First-principles data

As measured, CuV2O6 (P-1) has an ordered moment of 0.72 μB (for Cu, assuming one of two possible magnetic structures, extrapolated to 0 K, by neutron diffraction, on a powder). At the rMS-RPBEl level, copper metavanadate (P-1) (-0.8% (001) biaxial strain) shows a maximum atom-resolved spin moment of 0.646 μ_B.
At the DFT (PBEsol) level, Ta2GaC MAX phase (P63/mmc) (uniaxially strained by +2.25% along [1-100]) shows a cell volume per atom of 14.2 Å^3/atom.
According to WC, CsGeH (P21/m) has a theoretical electronic band gap of 0.37 eV.
According to DFT-LDA, Au2GaSn2 (Cmc21) (uniaxially strained by -1.2% along [010]) has a theoretical electronic band gap of 0.00 eV.
At the LAK level, α-ruthenocene (C10H10Ru) (shear strain of +4.5% between the [100] and [001] directions) shows a conduction-band effective mass of 1.21 m_0.
According to MACE-MPA-0 (machine-learned potential), Ti2SiWC4 (P3m1) has an elastic constant C44 of 48.49 GPa, a Poisson's ratio (Voigt–Reuss–Hill average) of 0.345, a vL (polycrystal) of 6.180 km s⁻¹, a shear sound speed (polycrystalline) of 3.004 km s⁻¹ and a θD from elastic constants of 434.8 K.
At the rev-vdW-DF2 level, hydrogen fluoride (Fm-3m) (at 1.5 GPa) shows a threshold energy for strong absorption (10 per micrometer) of 3.896 eV, a 589 nm reflectivity of 14.85 %, a RI at 589 nm of 2.254, a k (589 nm) of 0.000, a RI at 193 nm of 2.709 and a k (193 nm) of 1.231.
At the MACE-MPA-0 (machine-learned potential) level, Co3Ag3Cu (Cm) shows a lowest q = 0 optical phonon frequency ν_opt (minus sign if imaginary) of 49.36 cm⁻¹.
According to r2SCAN meta-GGA, Pt5Cu2Al7 (Cmmm) (-1.6% (001) biaxial strain) has an electronic density of states near the Fermi level (within about 0.4 eV) of 0.228 states/eV per atom and a half-trace of the in-plane stress tensor (compression negative) of -3.184 GPa.
According to HSE06 hybrid DFT, Hf4MnFe3 (P4/mmm) has a formation energy per atom of 0.19 eV per atom.
According to SCAN, Rb3ReH6 (Fm-3m) (fixed Cs3ReH6 cell) has a net spin moment of 0.20 μB/atom.
At the PET-MAD-S 1.6 (machine-learned potential) level, ScAu2Zn (Fm-3m) shows a formation energy per atom of -0.65 eV per atom.